{"compound": "HfZr3O8", "space_group": "Pmm2", "method": "DFT-PBE", "formation energy [eV/atom]": -3.39}
{"compound": "cubic lead titanate", "space_group": "Pm-3m", "lab value": "PbTiO3 (P4mm): formation enthalpy = -1194 kJ/mol (298 K, Kubaschewski's thermochemical tables)", "method": "DFT-PBEsol", "formation energy [eV/atom]": -2.37}
{"compound": "In₅Al₂P₂As₅", "space_group": "R3m", "method": "MACE-MPA-0 (machine-learned potential)", "formation energy [eV/atom]": -0.29}
{"compound": "ordered Hf₀.₇₅Zr₀.₂₅O₂", "space_group": "P-4m2", "method": "SevenNet-l3i5 (machine-learned potential)", "formation energy [eV/atom]": -3.45}